1. orthorhombic La3Ge7 (Cmmm): PBE+D3(BJ) near-Fermi-level density of states (DOS, window half-width ≈ 0.2 eV) 0.496 states/eV per atom
2. Zr2GeSiS2 (P-4m2): LAK average volume per atom 18.0 Å³ per atom
3. rhombohedral ordered Zn3P0.5As1.5 (R-3m): DFT (PBEsol) Fermi-level density of states 0.183 states/eV per atom
4. orthorhombic HgCuKI4 (P222): MACE-MPA-0 (machine-learned potential) wavenumber of the lowest-lying optical phonon at the Brillouin zone centre (negative if imaginary) 25.99 cm^-1
5. delta-TiN: DFT (PBEsol) D_calc 5.528 g/cm³, average nearest-neighbour interatomic distance 2.102 Å, a 4.205 Å, mean distance d_avg of the 6 nearest atoms from the N site 2.102 Å; vs observed: density 5.39 g/cm³ (cubic, 298 K, from lattice constants), a = 4.24 Å (rock salt, 300 K)
6. tetragonal Ag2SrSi2 (I4/mmm), +2% biaxial strain parallel to (001), zero out-of-plane strain: PET-OMAD-S (machine-learned potential) wavenumber of the lowest-lying optical phonon at the Brillouin zone centre (negative if imaginary) 76.92 cm^-1
7. rhombohedral Bi3SbTe6 (R3m), (001) in-plane biaxial strain of -0.5%: PET-OMat-S+D3(BJ) (machine-learned potential) strain energy per atom 0.257 meV per atom, average of the two in-plane principal stresses (tension taken as positive) -0.239 GPa
8. PbO, sheet, +0.5% in-plane biaxial strain: DFT (PBEsol) average nearest-neighbour interatomic distance 2.323 Å, thickness between the outermost atoms 2.381 Å, d_min(O–first shell) 2.323 Å, largest O–ligand distance in the first coordination shell 2.323 Å